Calculated properties

Crystal; Symmetry; System; Theory; Result; lab value
antifluorite K2Se; Fm-3m; on the r2SCAN+rVV10 structure; DD-RSH-CAM with spin-orbit coupling; calculated band gap 4.4 eV; -
orthorhombic perovskite PbSrO3; -; -; optB86b-vdW; "lattice constant a 6.065 Å; lattice constant b 8.390 Å; lattice constant c 5.897 Å"; a = 5.954 Å (powder, diffraction, on the paper's own axes)